compound	space group	method	result	experimental value
Al5GaAs6	P31m	DFT-PBEsol	crystallographic density D$_x$ 3.955 g/cm3; mean nearest-neighbour distance 2.456 Å; unit cell dimension a 6.938 Å; cell length c 6.588 Å; ⟨d$_{NN}$⟩ (As site, 4-fold coordination) 2.459 Å	-
rock-salt hafnium nitride	-	DFT-PBE	crystallographic density D$_x$ 13.64 g/cm3; mean nearest-neighbour distance 2.271 Å; unit cell dimension a 4.542 Å; ⟨d$_{NN}$⟩ (Hf site, 6-fold coordination) 2.271 Å	density 14 g/cm³, a = 4.518 Å (diffraction)